Within PBE, the (001) surface of Ni2Cu3 (Immm) (19.0 Å film) is found to have a surface energy σ of 2.30 J/m².

Within LDA, As replacing Sn (10-fold site) in ordered Zr0.5Ti0.5Sn (Pmn21, orthorhombic) (1 of 16 replaced) is found to have a density of states within about 0.4 eV of the Fermi energy of 0.580 states/eV per atom.

NbW2MoSi8 (Cmmm, orthorhombic) was studied in r²SCAN, where its a equals 4.561 Å, its unit-cell edge length b equals 7.896 Å and its lattice parameter c equals 9.118 Å.

Within SevenNet-l3i5 (machine-learned potential), the (10-10) surface plane of hcp Cu (10.9 Å thick film) is found to have a surface energy σ of 1.45 J/m². As measured, Cu (Fm-3m) has a mean surface energy of 1.75 J/m² (in ultra high vacuum or helium).

WMoS3Te (P3m1, trigonal) was studied in PBE+D3(BJ), where its a equals 3.228 Å and its lattice parameter c equals 12.51 Å.

A neutral Si-on-Ge antisite defect (site 2 of 2) in SiGe2N4 (P21/m, monoclinic) (vs. pure elements, 28 atoms/cell) was studied in PBEsol, where its formation energy equals -2.35 eV.

Within LDA, the (111) surface plane of Fe (Fm-3m, cubic) (9.8 Å thick film) (remark: doubtful) is found to have a WF of 5.29 eV. When Fe (Im-3m) is measured, the work function is 4.81 eV ((111) face).

Within PBE, CaMn2Ge2 (I4/mmm, tetragonal) is found to have a density of states within about 0.2 eV of the Fermi energy of 0.525 states/eV per atom, a spin polarization near EF of -30.74 % and a highest spin magnetic moment among all atomic sites of 2.345 μ_B. Experimentally, it has an ordered moment of 2.67 μB (for Mn, 2 K, neutron powder diffraction).

Within r²SCAN+D3(BJ)-ATM, Sr2ZrTiO6 (I4/m, tetragonal) is found to have an E_f of -3.56 eV atom⁻¹.

Within PBE0@PBE, a 2D slab of InS (P63/mmc, hexagonal) (3 ML) is found to have an E_vac − E_CBM of 4.20 eV.

The (100) surface of Ni2GeSi (Pmn21) (10.2 Å film) was studied in revPBE, where its density of states within about 0.2 eV of the Fermi energy equals 0.399 states/eV per atom.

Within PBE0@PBE, the (110) surface of KI (Pm-3m) (12.3 Å film) is found to have a calculated E_gap of 4.69 eV. As measured, bulk KI (rocksalt, Fm-3m) has a band gap of 6.3 eV (80 K, direct, Γ15(3/2)-Γ1 interband threshold, optical absorption).

Ga4Al2P3As3 (P3m1) was studied in HSE06, where its calculated largest energy gap near the Fermi level equals 1.681 eV and its calculated energy of the lowest unoccupied state relative to the highest occupied state equals 1.681 eV.

Within AM05, ordered Sn0.5Ge0.5O2 (P2/c, monoclinic) is found to have a calculated largest energy gap near the Fermi level of 1.738 eV and a calculated energy of the lowest unoccupied state relative to the highest occupied state of 1.738 eV.

Pt2CuAl2 (P3m1, trigonal) was studied in PBEsol, where its density of states within about 0.4 eV of the Fermi energy equals 0.421 states/eV per atom.

Neutral interstitial Cu in In4Ga3AlN8 (Cm, monoclinic) (simulation box of 32 atoms) was studied in PBEsol, where its displacement d_max of the most displaced host atom equals 0.696 Å.

Ga replacing Si in Si2N2O (Cmc21, orthorhombic) (1 of 12 replaced) was studied in PBE (remark: doubtful: the moment doesn't fit the electron count, so bands are partly filled on this k-mesh), where its net μ_spin per cell equals 0.851 μ_B and its highest spin magnetic moment among all atomic sites equals 0.110 μ_B.

Within HSE06@PBE, the (11-20) surface plane of ordered Ga0.5Al0.5P (R3m, rhombohedral) (5.8 Å thick film) is found to have an E_vac − E_CBM of 4.89 eV.

Within r²SCAN, the (100) surface plane of TaW (Cmmm, orthorhombic) (9.7 Å thick film) is found to have a WF of 3.97 eV.

Ru2Al3 (I4/mmm) was studied in PBE, where its density of states within about 0.4 eV of the Fermi energy equals 0.318 states/eV per atom.

Sb replacing Sn in a sheet of SnO (Sb doping level: 25%) was studied in PBEsol, where its WF equals 2.89 eV.

Within HSEsol, Pd4TeSe3S4 (P1) (remark: doubtful: it includes the strain energy of another functional's geometry) is found to have an enthalpy of mixing ΔH_mix from the Pca21 end members PdSeS and PdTeS of -3.429 meV/atom.

A 2D slab of NbWS4 (Cm, monoclinic) (1L) was studied in LDA, where its WF equals 6.13 eV.

Within LDA, the (010) surface of Ge5STe4 (Cm) (6.1 Å film) is found to have an ionization potential (IP) of 4.93 eV.

Within PBEsol, a (111) film of Pd (about 9 Å thick, with Co for the outermost Pd) is found to have a WF of 4.90 eV.

Within PBEsol, the (11-20) surface plane of HgSnNP (P3m1, trigonal) (7.9 Å thick film) is found to have an E_vac − E_CBM of 4.33 eV.

The (010) surface of NaAgCo2O4 (C2/m) (7.2 Å film) was studied in r²SCAN, where its ionization potential (IP) equals 3.88 eV.

The (10-10) surface plane of LuY (R-3m, rhombohedral) (4.0 Å thick film) was studied in PBEsol, where its surface energy σ equals 1.26 J/m².

The neutral Cu vacancy (site 4 of 4) in AgCu7O4 (P2/m, monoclinic) (vs. pure elements, 24 atoms/cell) was studied in PBEsol, where its formation energy equals 0.80 eV.

Within PBEsol, the (100) surface plane of La2Ni2In (P4/mbm, tetragonal) (7.5 Å thick film) is found to have an average nearest-neighbor distance of 2.574 Å, a slab thickness d between the centres of the outermost atoms of 6.474 Å and a separation of the closest pair of atoms of 2.427 Å.

Within LDA, the (001) surface of reidite (ZrSiO4) (I41/a) (7.8 Å film) is found to have an ionization potential (IP) of 7.75 eV.

LiCa2Mg2B3N6 (Fmmm, orthorhombic) was studied in r²SCAN, where its mean clamped-ion dielectric constant equals 4.217 and its static refractive index n(0) averaged over directions equals 2.054.